Calculated properties

We ran LDA on the (110) Mg4Ag5Bi surface (P4/mmm) (9.5 Å thick film) and found that its density of electronic states g(E) within roughly 0.2 eV on either side of the Fermi level is 0.323 states/eV per atom.

We ran r2SCAN on CrGa2Sb2 (Ibam) and found that its density of electronic states g(E) within roughly 0.2 eV on either side of the Fermi level is 0.185 states/eV per atom, its spin polarization near the Fermi level is -20.93 % and its maximum site-projected spin moment is 2.373 μ_B. In the lab, CrGa2Sb2 (orthorhombic Iba2) shows an ordered moment of 1.5 μB (ceramic, for Cr, SQUID magnetometry).

We ran r²SCAN+SOC on the (110) surface of BaCa2Mg (P4/mmm) (11.1 Å film) and found that its density of electronic states g(E) within roughly 0.2 eV on either side of the Fermi level is 1.349 states/eV per atom.

We ran HSE06 on Au5Ag4 (I4/mmm) and found that its density of electronic states g(E) within roughly 0.2 eV on either side of the Fermi level is 0.227 states/eV per atom.

When the (100) TiSiNbGe3 surface (C2) (4.3 Å thick film) is calculated with rev-vdW-DF2, the density of electronic states g(E) within roughly 0.2 eV on either side of the Fermi level is 0.405 states/eV per atom.

We ran HSE06 on the (100) LaSnSe surface (I4/mmm) (6.3 Å thick film) and found that its density of electronic states g(E) within roughly 0.2 eV on either side of the Fermi level is 0.407 states/eV per atom.

When the (100) surface of SrMgZn (P4/nmm) (9.0 Å film) is calculated with PBEsol (remark: doubtful), the density of electronic states g(E) within roughly 0.2 eV on either side of the Fermi level is 0.740 states/eV per atom.

When the (0001) surface of Au3In3Sb (R-3) (11.2 Å film) is calculated with PBEsol (remark: doubtful), the density of electronic states g(E) within roughly 0.2 eV on either side of the Fermi level is 0.381 states/eV per atom.